DFT results

| Crystal | Symmetry | Case | Method | Volume per atom [Å^3/atom] | lab value |
|---|---|---|---|---|---|
| Pd2IrV3 | Pmma | - | PBE | 14.1 | - |
| Ga5In2N7 | I-4m2 | +0.8% biaxial strain in the (001) plane | SevenNet-0+D3(BJ) (machine-learned potential) | 12.7 | - |
| NdIr3B2 | P6/mmm | - | PBEsol | 13.3 | - |
| Sn2Ca3O7 | Cmcm | - | PBEsol | 13.1 | - |
| C1b SnPtMn | - | at 3 GPa | MACE-MPA-0 (machine-learned potential) | 19.9 | SnPtMn (F-43m) at ambient pressure: volume = 20.47 Å³/atom (diffraction) |
| SiGe | P3m1 | at 2 GPa | GFN1-xTB (tight binding) | 22.5 | - |
| Sr2MgMoO6 (strontium magnesium molybdate) | Fm-3m | - | PBEsol | 12.2 | Sr2MgMoO6 (P-1): volume = 12.27 Å³/atom (diffraction) |
| TiZr3O8 | I-42m | -1% biaxial strain in the (001) plane | PBE | 11.2 | - |